Calculated properties

| formula | symmetry | functional | result | experiment |
|---|---|---|---|---|
| SnHfBa$_2$O$_6$ | #123 | DFT-r2SCAN | decomposition energy ΔE$_d$ (compound minus competing phases) 5 meV/atom | - |
| B2 MgTm | #221 | DFT-PBE | mean atomic volume 26 Å³ per atom | volume = 25.47 Å³/atom (diffraction) |
| Mn4GeAs | P4mm | DFT-r2SCAN | density 6.51 g cm⁻³; decomposition energy ΔE$_d$ (compound minus competing phases) 1 meV/atom; cohesive energy (E$_{coh}$) 3.55 eV/atom; Fermi-level density of states 0.40 per eV per atom | - |
| MnLu$_2$O$_2$I$_4$ | #115 | DFT-PBE | magnetic polarisation J (μ_0M) from DFT-PBE 0.00 T | - |
| Si$_2$H$_6$ICl | #8 | r2SCAN+D4 | calculated minimum direct energy gap 4.83 eV | - |
| NbSiBr$_7$Cl | #12 | r2SCAN+rVV10 | mean atomic volume 34 Å³ per atom | - |
| Tl2CdSc2Te5 | P3m1 | DFT-HSE06 | calculated band gap E$_g$ 0.9 eV | - |
| SnCl$_2$ | #38 | DFT-HSE06 | calculated band gap E$_g$ 3.5 eV | SnCl2 (Pnma): band gap = 3.9 eV (300 K, diffuse reflectance) |
| Li2Ti2WOF14 | Cc | r2SCAN+rVV10 | shear modulus 20 GPa; Young modulus 48 GPa | - |
| Tl3OBr | Pm-3m | r2SCAN+rVV10 | mean atomic volume 28 Å³ per atom | - |
| PtI2 | P41212 | r2SCAN+rVV10 | enthalpy of formation -0.1 eV/atom | PtI2 (phase not stated): formation enthalpy = -17 kJ/mol (298.15 K) |
| Rh$_2$K$_3$Rb$_6$O$_9$(001) surface | #12 | learned potential, on a structure that it relaxed and DFT didn't | E$_{ads}$(H) (MLIP relaxation and energy) -1.85 eV | - |
| BiPd$_6$Gd | #123 | DFT-r2SCAN | mean atomic volume 17 Å³ per atom | - |
| MnNi4Al | Cmcm | DFT-PBE | largest atomic magnetic moment 3.11 μ_B; saturation magnetization 0.75 T; modulus of the electron spin polarization P(E$_F$) 12 %; E(lowest non-FM order) − E(FM) 36 meV per magnetic atom | - |
| Ir$_6$WTm | #225 | DFT-r2SCAN | mean atomic volume 15 Å³ per atom | - |
| AlKSiO$_4$ | #82 | AFQMC on cohesion (with the RPA's size correction) | AFQMC atomization energy per atom 5.93 eV/atom; relative correlation contribution to the cohesive energy 29 % | - |